Simulation summary

Compound  Space group  System  Functional  Remark  Calculated smallest direct gap [eV]  experiment
monoclinic strontium orthogermanate (Sr2GeO4)  No. 11  -  RS-DDH  -  6.784  -
orthorhombic germania (GeO2)  No. 46  +2% strain applied along the [100] axis  hybrid DFT (HSE06)  -  5.777  unstrained GeO2 (rutile, P42/mnm): band gap = 4.68 eV (10 K, optical absorption)
monoclinic MgCd2SeTe2  No. 8  4 GPa  DD-r²SCANH  -  2.510  -
Cs2ScAlTe4  C2  -  hybrid DFT (HSE06)  -  2.902  -
tetragonal RbIF  No. 139  -  hybrid DFT (HSE06)  -  2.748  -
MgZn3Ge4As8  P1  -  DFT (r2SCAN)  -  0.676  -
hexagonal KAgF2  No. 194  -3% (11-20) biaxial strain  DD-PBE0  -  6.296  -
monoclinic Ca2InSbO6  No. 12  -  DFT (PBEsol)  -  2.428  Ca2InSbO6 (P21/c): band gap = 4.5 eV (powder, diffuse reflectance)
orthorhombic Sc2S2BrI  No. 25  -  DFT (LDA)  -  1.452  -
pyrite-type magnesium peroxide  -  -3% (001) biaxial strain, out-of-plane dimension fixed  hybrid DFT (HSE06)  -  6.500  MgO2 (Pa-3): optical gap = 4.41 eV (nanostructure, UV-Vis absorption)
GaAl2N3  I4/mmm  +1.6% biaxial strain in the (001) plane, other dimensions held  GLLB-SC  -  4.639  GaAl2N3 (alloy, P63mc): band gap = 4.87 eV (film, optical transmittance and reflectance)
tetragonal SrNbNO2  No. 99  shear strain of +4.5% between the [100] and [001] directions  TASK  -  2.809  unstrained SrNbNO2 (alloy, I4/mcm): band gap = 1.9 eV (optical absorption edge)
hexagonal boron nitride  -  -  hybrid DFT (HSE06)  -  5.954  BN (hexagonal (layered), P63/mmc): smallest direct gap = 6.42 eV (film, 300 K, photocurrent excitation spectroscopy)
LiAg4F5  I4/m  -  SCAN+rVV10  -  0.571  -
orthorhombic Cu2SiSe3  No. 44  -  hybrid DFT (HSE06)  doubtful  0.653  -
tetragonal GaAl2As2P  No. 119  -  M06  -  2.832  -
trigonal Cd2Hg3Zn3Se8  No. 156  -  r²SCAN+rVV10  -  0.199  -
monoclinic Pb2ZnSeS2  No. 15  same cell size and shape as Pb2SnSeS2  hybrid DFT (HSE06)  -  1.217  -
CsNaOsO4  I-4  on the lattice of RbNaOsO4  DFT (r2SCAN)  -  1.591  -
monoclinic Ba2SrP2O6  No. 12  -  DFT (r2SCAN)  -  0.462  -
rhombohedral LaOH  No. 166  -  DFT (LDA)  -  3.312  -
orthorhombic NaLi2Zr3Rh3Sn3  No. 44  9 GPa  hybrid DFT (HSE06)  -  1.937  -
trigonal BaCu2S2  No. 164  -  DD-RSH-CAM  -  2.579  BaCu2S2 (α, Pnma): band gap = 2.3 eV
InScGaY2N5  Cm  -  HISS  -  3.628  -
K2RbBiF6  R3  +2% biaxial strain in the (11-20) plane  DD-RSH-CAM  -  9.441  -
orthorhombic potassium nitrite (KNO2)  No. 44  -  AM05  -  2.543  -
trigonal MgZn5S4Se2  No. 156  same cell size and shape as CdZn5S4Se2  HSE12+SOC  -  2.914  -
hexagonal ordered Ge0.5Si0.5C  No. 187  +1% strain applied along the [1-100] axis  PBEsol+D3  -  1.716  -
MgBeSn2P2As2  P1  +1% biaxial strain in the (001) plane  DFT (PBEsol)  -  0.719  -
monoclinic InSiTe2S  No. 5  2 GPa  r²SCAN+D3(BJ)-ATM  -  1.146  -
orthorhombic Bi2OSe2  No. 36  -  DFT (PBEsol)  -  1.055  -
orthorhombic GeClBr  No. 31  -  hybrid DFT (HSE06)  -  2.931  -